Computed values

LDA (VWN) predicts that intermetallic TiNbAl6 [Cmme, orthorhombic] (at 4 GPa) has an electronic density of states near the Fermi level (within about 0.4 eV) of 0.309 states/eV per atom. r2SCAN gives beta-beryllium monoxide (remark: without LO-TO splitting) a highest Γ-point phonon frequency of 989 cm⁻¹. In the lab, BeO (bromellite, P63mc) shows a highest zone-centre phonon of 1097 cm⁻¹ (Raman). PET-OMAD-S (machine-learned potential) gives copper bismuth selenide (Cu3BiSe4) [C2/m, monoclinic] an atomic volume of 19.7 Å3/atom. LDA predicts that cerium cobalt antimonide (CeCoSb2) [P4/nmm, tetragonal] (spins parallel) has a net magnetic moment μ of 0.21 Bohr magnetons per atom. PBEsol predicts that barium magnesium silver silicide (BaMg2AgSi) [I4mm, tetragonal] (+3% biaxial strain in the (001) plane, other dimensions held) has an energy relative to the unstrained structure of 13.61 meV per atom and a mean in-plane stress σ∥ (positive = tensile) of 2.863 GPa. PBEsol predicts that intermetallic Nb4W2RhCu [R-3m, rhombohedral] has an incompressibility of 227 GPa. LDA gives NiAs-type magnesium telluride (+4.5% biaxial strain in the (0001) plane, other dimensions held) a harmonic average of the effective mass of holes over crystal directions of 0.217 mₑ, an energy relative to the unstrained structure of 36.98 meV per atom and a mean in-plane stress σ∥ (positive = tensile) of 4.697 GPa. HSEsol predicts that intermetallic MgZnGa [P63/mmc, hexagonal] has an atomic volume of 17.3 Å3/atom. PBEsol predicts that Cr3Si-type V3Pt (at 4.5 GPa) has an electronic density of states near the Fermi level (within about 0.2 eV) of 1.393 states/eV per atom. vdW-DF2 predicts that MnFeIr2Co2In2 [P-4m2, tetragonal] (P-4m2 order with 100% unlike pairs) has a net magnetic moment μ of 1.15 Bohr magnetons per atom. PET-MAD-S 1.6 (machine-learned potential) predicts that Pb4STe3 [R-3m, rhombohedral] (+3% biaxial strain in the (0001) plane) has an energy relative to the unstrained structure of 9.341 meV per atom and a mean in-plane stress σ∥ (positive = tensile) of 1.468 GPa. PET-OMat-S (machine-learned potential) predicts that intermetallic CoPt6Pd5 [Cmmm, orthorhombic] has an incompressibility of 202 GPa. HSE06 gives cesium thallium chloride (Cs2TlCl5) [I4mm, tetragonal] an atomic volume of 38.6 Å3/atom. In the lab, Cs2TlCl5 (Pnma) shows a volume of 32.49 Å³/atom (diffraction). r2SCAN predicts that intermetallic TiFeIrZn [F-43m, cubic] (spins parallel) has an electronic density of states near the Fermi level (within about 0.4 eV) of 0.880 states/eV per atom, a spin polarisation in the vicinity of the Fermi level of -49.18 % and a maximum spin magnetic moment on a single atom of 2.552 Bohr magnetons. LDA gives intermetallic SrAg2Sn2 [P4/nmm, tetragonal] a formation enthalpy of -0.41 eV per atom. TM predicts that delta-Pd2Al3 has an electronic density of states near the Fermi level (within about 0.2 eV) of 0.239 states/eV per atom. PBEsol predicts that Ta4SnC2Te [P-6m2, hexagonal] has a formation enthalpy of -0.37 eV per atom. PBEsol gives phenacite-type trigermanium tetranitride (+3% biaxial strain in the (11-20) plane) a harmonic average of the effective mass of holes over crystal directions of 1.433 mₑ, an energy relative to the unstrained structure of 22.30 meV per atom and a mean in-plane stress σ∥ (positive = tensile) of 9.489 GPa. MS2 predicts that NiAs-type aluminum monophosphide (-1.5% biaxial strain in the (11-20) plane) has a theoretical band gap of 0.00 eV. Measurements on unstrained AlP (F-43m) find a band gap of 2.5 eV (0 K). HLE16 gives BaAl2GeO6 [R-3, rhombohedral] a me* of 0.57 mₑ. r²SCAN+D3(BJ) predicts that C10H2CuF12O4 [P-1, triclinic] has a lowest optical-branch frequency at the BZ center (negative for an imaginary mode) of 25.51 cm⁻¹. rSCAN predicts that rubidium copper carbide (RbCuC2) [P4/mmm, tetragonal] has an atomic volume of 24.9 Å3/atom. Experiment gives RbCuC2 (P4/mmm) a volume of 24.47 Å³/atom (diffraction). PBEsol predicts that AgCd2GaS4 [Pm] (remark: without LO-TO splitting) has a highest Γ-point phonon frequency of 361 cm⁻¹. r²SCAN+D3(BJ) gives C2H10N2S5 [P21212, orthorhombic] a me* of 1.30 mₑ. HSE06 predicts that Sn3Si2GeN8 [Cm, monoclinic] (at 10 GPa) has an a of 10.20 Å, a b-axis length of 5.956 Å, a lattice parameter c of 5.887 Å, a crystal density of 6.778 g/cc and a ⟨dNN⟩ of 1.884 Å. r2SCAN gives Pb6SSe4Te [Cm, monoclinic] (at 4.5 GPa) a theoretical band gap of 0.49 eV. PBEsol gives intermetallic Ag4Mg5In [P4/mmm, tetragonal] a formation enthalpy of -0.22 eV per atom. PBEsol gives manganese iron indium nitride (Mn2FeInN) [P4/mmm, tetragonal] an atomic volume of 11.2 Å3/atom. SCAN+rVV10 predicts that AgGaS2 [P3m1] (-1.5% uniaxial strain along [11-20]) has a harmonic average of the effective mass of holes over crystal directions of 0.694 mₑ, an energy relative to the unstrained structure of 0.163 meV per atom and a uniaxial stress σ (positive in tension) of 1.268 GPa. PBEsol gives intermetallic Nb4Ag3 [P6/mmm, hexagonal] (remark: without LO-TO splitting) a highest Γ-point phonon frequency of 308 cm⁻¹. SevenNet-l3i5 (machine-learned potential) predicts that intermetallic FeCoNi [Amm2, orthorhombic] has a polycrystalline shear modulus in the Voigt-Reuss-Hill approximation of 71.53 GPa, a Hill Young's modulus EH of 183.8 GPa, a Voigt-Reuss-Hill Poisson ratio ν_VRH of 0.285, a longitudinal sound speed in the polycrystalline material of 5.158 km/s, a transverse wave speed cT in a polycrystalline solid of 2.829 km/s and a Debye temperature (elastic) of 425.6 K. When FeCoNi (alloy, Fm-3m) is measured, the Young's modulus is 174 GPa (isotropic average from single-crystal sound velocities). When FeCoNi (Fm-3m) is measured, the Poisson's ratio is 0.35 (polycrystal). When FeCoNi (fcc, Fm-3m) is measured, the shear modulus is 62.1 GPa. vdW-DF3-opt1 gives sodium aluminum gallium fluoride (Na4AlGaF10) [C2/m, monoclinic] (+5.4% shear strain between [100] and [010]) a theoretical band gap of 5.72 eV.